DFT results

r²SCAN gives K2SiF6 (R-3m) a volume of 13.8 Å³ per atom. Measurements on K2SiF6 (Fm-3m) find a volume of 14.99 Å³/atom (diffraction).
GGA-PBE gives tetragonal Mo2B (No. 140) a formation energy of -0.32 eV per atom. In the lab, Mo2B (I4/mcm) shows a formation enthalpy of -106.8 kJ/mol, or -0.369 eV/atom (tetragonal).